crystal	space group	system	theory	remark	result	experimental value
potassium lanthanum titanium oxide KLaTi₂O₆	Cm	-	DFT-PBE	-	cell length a 5.606 Å; lattice constant b 5.585 Å; c-axis lattice parameter 7.856 Å	-
intermetallic Ni₂AuSn	Cmcm	(001) facet, 8.6 Å film	DFT-PBEsol	-	γ_surf 1.27 J/m2	-
BiSbSe₂Te	R3m	substitutional Ti impurity at the Bi site (Ti_Bi), 1 in 7	r²SCAN0	doubtful	calculated largest eigenvalue gap in the neighborhood of the Fermi level 1.178 eV	undoped BiSbSe2Te (alloy, R-3m): band gap 0.26 eV (5 K, onset of infrared transmittance)
cesium monosilicide (CsSi)	Cmcm	neutral B in an interstitial position (Bᵢ), 36-atom cell, Cs-rich	DFT-PBEsol	-	defect formation energy 1.54 eV	-
AlNbO4	P21	(100) surface, 9.7 Å film	DFT-PBEsol	-	EA 4.97 eV	-
hafnium zirconium oxide HfZr₃O₈	I4̄2m	substitutional Ta impurity at the Zr site (Ta_Zr) (site 1 of 2), 1 in 12	DFT-PBEsol	doubtful: the moment doesn't fit the electron count, so bands are partly filled on this k-mesh	total spin moment m_s of the cell 0.777 Bohr magnetons; largest atomic spin magnetic moment 0.260 Bohr magnetons	-
In3Al3P2Sb4	P3m1	As substituting for P (next to 4 In), 1 in 6	DFT-PBE	-	substitution energy E_sub -0.10 eV	-
CsCl	-	(110) film, about 8 Å thick	PBE0@PBE	-	calculated E_g 6.32 eV	-
yttrium aluminum silicide Y₂AlSi₂	Immm	substitutional Ga impurity at the Si site (Ga_Si), 10% Ga	r²SCAN+rVV10	-	DOS within ~0.4 eV of E_F 0.436 states/eV per atom	-
orthorhombic PtSi	Pnma	(100) surface, 5.7 Å film	MACE-MPA-0 (machine-learned potential)	-	γ_surf 1.42 J/m2	-
ottemannite tin sesquisulfide	-	(010) facet, 5.7 Å film	HSE06@PBE	-	calculated E_g (direct) 2.435 eV	-
intermetallic Co₃Zn₂	P3m1	substitutional Al impurity at the Co site (Al_Co) (site 3 of 6), 16.7% Al	DFT (LDA)	-	DOS within ~0.4 eV of E_F 0.863 states/eV per atom; DOS spin polarization near E_F -28.14 %; largest atomic spin magnetic moment 1.575 Bohr magnetons	-
α-quartz silica	-	-	DFT-PBE	-	cell length a 5.023 Å; c-axis lattice parameter 5.511 Å; density 2.486 g cm⁻³; mean nearest-neighbour distance 1.625 Å; mean nearest-neighbour (NN) distance of silicon for a coordination number of 4 1.627 Å	a = 4.916, c = 5.408 Å (298 K, diffraction), density 2.65 g/cm³ (α-quartz (low quartz))
Ga₃Al₂PAs₄	Cm	-	PET-OMAD-S (machine-learned potential)	-	average volume per atom 22.3 Å3/atom	-
TlGaPAs	R3m	-	DFT-PBEsol	-	cell length a 4.127 Å; c-axis lattice parameter 20.21 Å; density 6.351 g cm⁻³; mean nearest-neighbour distance 2.439 Å; minimum distance between any two atoms 2.346 Å	-
monoclinic hafnium oxide	P2₁/c	-	DFT-PBE	-	calculated E_g 4.12 eV	band gap 5.8 eV (monoclinic)